SCAN run on magnesium oxide, biaxially strained by +2% in the (111) plane, cell otherwise fixed finished: calculated direct band gap = 5.144 eV; vs expt.: unstrained MgO (rock-salt, Fm-3m): band gap 8.0 eV (approximate value)
DFT (PBEsol) run on B3 beryllium telluride, +1.6% (001) biaxial strain finished: Voigt–Reuss–Hill shear modulus = 40.18 GPa, Young's modulus E in the Hill approximation = 97.49 GPa, energy difference ΔE with respect to the unstrained lattice = 3.445 meV atom⁻¹, mean biaxial stress (tension positive) = 1.656 GPa, VRH Poisson's ratio = 0.213
r2SCAN+SOC run on ordered Ta0.5Nb0.5N (P4/mmm) finished: calculated E_gap = 0.0 eV
MEAM (force field) run on platinum finished: compression modulus = 289 GPa; vs expt.: bulk modulus 278.3 GPa (298 K, isothermal)
DFT (PBE) run on Al1 B2 N2 P1 (P3m1), +1.5% (0001) biaxial strain finished: energy difference ΔE with respect to the unstrained lattice = 5.768 meV atom⁻¹, mean biaxial stress (tension positive) = 6.256 GPa
MS2 run on gamma-CuI (F-43m) finished: volume = 27 Å3/atom; vs expt.: volume 27.74 Å³/atom (diffraction)
DFT (PBEsol) run on bct indium finished: N(E) within ~0.4 eV of EF = 0.426 states/eV per atom
AM05 run on TiNiGe half-Heusler, P = 12 GPa finished: electron effective mass m* = 0.86 m_e
PET-OMat-S (machine-learned potential) run on As1 Li1 Mg1 (F-43m), P = 5 GPa finished: lattice thermal conductivity (κxx + κyy + κzz)/3 at room temperature = 13.21 W/m-K, isotropic average of the lattice thermal conductivity tensor at room temperature in the absence of isotopic disorder = 13.43 W/m-K
PET-MAD-S 1.6 (machine-learned potential) run on B3 N2 P1 (I-4m2) finished: Voigt–Reuss–Hill shear modulus = 210.3 GPa, Young's modulus E in the Hill approximation = 493.6 GPa, C11 = 423.0 GPa, C12 = 72.79 GPa, C13 = 200.3 GPa, C33 = 559.3 GPa
DFT (PBEsol) run on zinc-blende ZnSe (F-43m) finished: volume = 22 Å3/atom; vs expt.: volume 22.76 Å³/atom (diffraction)
Stillinger-Weber (force field) run on zinc-blende ZnS (F-43m), +3% biaxial strain in the (001) plane finished: energy difference ΔE with respect to the unstrained lattice = 9.216 meV atom⁻¹, mean biaxial stress (tension positive) = 2.624 GPa
GFN1-xTB (tight binding) run on ordered AlAs0.75P0.25 (P-43m) finished: Voigt–Reuss–Hill shear modulus = 30.47 GPa, Young's modulus E in the Hill approximation = 79.60 GPa, largest normal-mode wavenumber at the simulation cell's Brillouin-zone center = 386.3 cm-1, AlAs–AlP mixing energy (F-43m endmembers as reference) = -20.06 meV atom⁻¹, VRH Poisson's ratio = 0.306, empirically predicted hardness HV = 4.600 GPa
DFT (PBEsol) run on B1 lead telluride, +1.5% (001) biaxial strain (remark: without LO-TO splitting) finished: top zone-centre optical mode = 45 cm-1; vs expt.: unstrained PbTe (Fm-3m): highest zone-centre phonon 31.69 cm⁻¹ (300 K, zone-centre TO phonon)
PET-OMAD-S (machine-learned potential) run on silver antimony telluride (R-3m) finished: heat of formation = -0.1 eV/atom; vs expt.: AgSbTe2 (Fm-3m): formation enthalpy -0.115 eV/atom (298 K, EMF)
DFT (PBEsol) run on B6 V1 Zr2 (R-3m) finished: volume = 9 Å3/atom
HSE06@PBE run on tetragonal SiS2 (I-42d) finished: calculated direct band gap = 4.095 eV
DFT (PBEsol) run on RbLaO2 (R-3m), at 2.5 GPa finished: relative volume change = -3.260 %
PET-OMat-S (machine-learned potential) run on hexagonal Li3P (P63/mmc), +2% biaxial strain in the (0001) plane, other dimensions held (remark: without LO-TO splitting) finished: top zone-centre optical mode = 476 cm-1
DFT (PBEsol) run on indium arsenide (P6_3mc), fixed InSb cell finished: ⟨dNN⟩ = 2.818 Å, avg. NN distance at the As site (4 neighbors) = 2.823 Å
r2SCAN meta-GGA run on calcium metatantalate (P-31m) finished: volume = 13 Å3/atom; vs expt.: CaTa2O6 (Pnma): volume 12.41 Å³/atom (diffraction)
PET-OMAD-S (machine-learned potential) run on hexagonal-diamond germanium (P6_3/mmc), P = 3 GPa finished: volume = 22 Å3/atom; vs expt.: Ge (Fd-3m) at ambient pressure: volume 22.64 Å³/atom (298 K, diffraction)
PET-OMAD-S (machine-learned potential) run on Cu1 Ir1 (P4/mmm) finished: volume = 13 Å3/atom
r2SCAN meta-GGA run on copper gallium sulfide (R-3m) finished: volume = 19 Å3/atom; vs expt.: CuGaS2 (I-42d): volume 18.75 Å³/atom (diffraction)
TPSS run on ordered Mg0.5Cd0.5Se (R-3m) finished: calculated E_gap = 0.9 eV
r2SCAN meta-GGA run on niobium dihydride (Fm-3m), fixed VH2 cell finished: EPC constant λ = 0.393, 300 K electron mean free path = 11.83 nm
PET-MAD-S 1.6 (machine-learned potential) run on AlB2-type zirconium diboride (P6/mmm), uniaxial [11-20] strain of +0.8% finished: volume = 10 Å3/atom; vs expt.: unstrained ZrB2 (P6/mmm): volume 10.18 Å³/atom (diffraction)
r2SCAN meta-GGA run on hexagonal niobium diboride, uniaxial [0001] strain of -0.5% finished: volume = 9 Å3/atom
DFT (PBEsol) run on CdSO4 (I-4) (remark: without LO-TO splitting) finished: top zone-centre optical mode = 1050 cm-1
optB86b-vdW run on lithium aluminide (Fd-3m), fixed LiZn cell finished: N(E) within ~0.2 eV of EF = 0.154 states/eV per atom, mean Fermi velocity ⟨vF⟩ = 5.127 10⁵ m/s, Voigt–Reuss–Hill shear modulus = 45.65 GPa, Young's modulus E in the Hill approximation = 113.4 GPa, C11 = 102.9 GPa, C12 = 58.57 GPa
RPBE run on W2Ag (P-3m1) finished: N(E) within ~0.2 eV of EF = 0.700 states/eV per atom, mean Fermi velocity ⟨vF⟩ = 4.435 10⁵ m/s
DFT-LDA run on Cl1 H1 K2 (P4/mmm) finished: Voigt–Reuss–Hill shear modulus = 11.77 GPa, Young's modulus E in the Hill approximation = 29.84 GPa, largest normal-mode wavenumber at the simulation cell's Brillouin-zone center = 491.3 cm-1, KCl–KH mixing energy (Fm-3m endmembers as reference) = 36.09 meV atom⁻¹, VRH Poisson's ratio = 0.268, longitudinal wave velocity of the polycrystalline aggregate = 4.491 km s⁻¹